SCAN run on Sc3VO6 [R3] (remark: doubtful: it includes the strain energy of another functional's geometry) finished: formation enthalpy = -3.56 eV/atom
rMS-RPBEl run on ScZr4TiGe4 [P4/m] (remark: doubtful: it includes the strain energy of another functional's geometry) finished: formation enthalpy = -0.85 eV/atom
r²SCAN run on Ta7Pd6 [R-3m] (remark: doubtful: it includes the strain energy of another functional's geometry) finished: formation enthalpy = -0.19 eV/atom
r²SCAN run on La2Pt [R-3m] (remark: doubtful: it relaxed to a cell whose proportions differ from the given one's by over 8%) finished: formation enthalpy = -0.87 eV/atom
SCAN+rVV10 run on Zr4Se2TeS5 [Cm] finished: formation enthalpy = -1.65 eV/atom
HSE run on Ga3AlPBi3 [Pmm2] finished: formation enthalpy = -0.10 eV/atom
GGA-PBEsol run on MgPt2 [Pnma] finished: formation enthalpy = -0.63 eV/atom
r2SCAN+rVV10 run on InB2N3 [P-6m2] finished: formation enthalpy = 0.05 eV/atom
LDA run on C3H3N7S3 [P-1] (remark: doubtful: it includes the strain energy of another functional's geometry) finished: formation enthalpy = 0.02 eV/atom
GGA-PBEsol run on Mg3HfTi2Ni6 [Cmmm] finished: formation enthalpy = -0.32 eV/atom
r²SCAN run on LaPtSbO6 [P-31m] finished: formation enthalpy = -1.96 eV/atom
r²SCAN run on Ti3NbAl8 [Cm] finished: formation enthalpy = -0.46 eV/atom
N12 run on KBaSb [P-62m] finished: formation enthalpy = -0.56 eV/atom
HSE run on Ge3ZrO8 [P-42m] (remark: doubtful: it includes the strain energy of another functional's geometry) finished: formation enthalpy = -1.96 eV/atom
GGA-PBEsol run on WCo2Pt [I-4m2], spins ferromagnetic finished: formation enthalpy = -0.15 eV/atom
r2SCAN+rVV10 run on V3Ti2Se7Te3 [P3m1] finished: formation enthalpy = -0.90 eV/atom
PET-OMAD-S+D3(BJ) (machine-learned potential) run on AgCdGaTe3 [Cm], Cm order with 57% unlike pairs finished: formation enthalpy = -0.15 eV/atom
HSE run on Pt5SnP [P4/mmm] (remark: doubtful: it includes the strain energy of another functional's geometry) finished: formation enthalpy = -0.56 eV/atom
MACE-MPA-0 (machine-learned potential) run on Ga5AlSb3As3 [P3m1] finished: formation enthalpy = -0.23 eV/atom
LDA run on NpCuNO [P4/nmm] finished: formation enthalpy = -1.18 eV/atom
rev-vdW-DF2 run on Hf3Ti2Se9Te [P3m1] finished: formation enthalpy = -1.22 eV/atom
GGA-PBEsol run on IrAuCd2In2 [P4/mmm] finished: formation enthalpy = -0.07 eV/atom
r2SCAN+D3(BJ)-ATM run on chalcopyrite AgInTe2 finished: formation enthalpy = -0.35 eV/atom [measured: formation enthalpy -115 kJ/mol (at 298 K, by electromotive force measurements)]
HSE run on VRhTe [F-43m] (remark: doubtful: it includes the strain energy of another functional's geometry) finished: formation enthalpy = -0.67 eV/atom
GGA-PBEsol run on Nb2WSiGe5 [C2] finished: formation enthalpy = -0.33 eV/atom
WC run on Cd2Al3 [P-3m1] (remark: doubtful: it includes the strain energy of another functional's geometry) finished: formation enthalpy = 0.27 eV/atom
r²SCAN run on FeRuN4 [P21212] (remark: doubtful) finished: formation enthalpy = 0.26 eV/atom
AM05 run on LaAu2Cd2 [I4/mmm] finished: formation enthalpy = -0.49 eV/atom
HSE run on Mo3Pt5 [Pmm2] finished: formation enthalpy = -0.25 eV/atom
r2SCAN+rVV10 run on InB3N2Sb2 [Pmm2] finished: formation enthalpy = 0.84 eV/atom
GGA-PBEsol run on Na3PTe4 [Pmn21] finished: formation enthalpy = -0.44 eV/atom
optB86b-vdW run on CdZrSi2O7 [C2] (remark: doubtful: it includes the strain energy of another functional's geometry) finished: formation enthalpy = -2.85 eV/atom